DFT results

Formula & Space group & Functional & Volume [Å³/atom] & experiment \\
\hline
orthorhombic Ba$_2$InSbSe$_5$ & Cmc2$_1$, orthorhombic & GGA-PBE & 31.0 & volume = 29.56 Å³/atom (153 K, diffraction) \\
tetragonal Rb$_2$AlF$_5$ & P4/mmm, tetragonal & r2SCAN+rVV10 & 17.6 & - \\
monoclinic Nb$_3$F$_{14}$ & C2/m, monoclinic & r²SCAN & 13.9 & - \\
triclinic Ca$_2$H(BH$_4$)$_3$ & P1, triclinic & r²SCAN & 10.8 & - \\
rhombohedral SrSnN$_2$ & R-3m, rhombohedral & GGA-PBE & 14.8 & - \\
monoclinic Cu$_2$IO$_6$ & C2, monoclinic & r2SCAN+rVV10 & 10.6 & - \\
tetragonal Dy$_2$GeTe & I4$_1$/amd, tetragonal & GGA-PBE & 27.5 & - \\
Cu2TcI6 & R-3 & r2SCAN+rVV10 & 31.7 & - \\
NaTlPdF6 & P-31c & r²SCAN & 14.2 & - \\
monoclinic Y$_4$MgS$_7$ & Cm, monoclinic & r²SCAN & 24.7 & - \\
CaB2O4 & I-4 & GGA-PBE & 9.7 & CaB2O4 (Pccn): volume = 10.35 Å³/atom (diffraction) \\
PbYCl5 & P21/c & r2SCAN+rVV10 & 27.0 & - \\
tetragonal Hf$_2$Ge$_2$TeSe & P4/nmm, tetragonal & r²SCAN & 21.4 & - \\
tetragonal K$_2$LiScF$_6$ & P4/mmm, tetragonal & r2SCAN0 & 13.5 & - \\
LaBr2F & P63/mmc & r2SCAN+rVV10 & 26.7 & - \\
orthorhombic TiNBr & Pca2$_1$, orthorhombic & r2SCAN+rVV10 & 22.9 & TiNBr (Pmmn): volume = 18.26 Å³/atom (diffraction) \\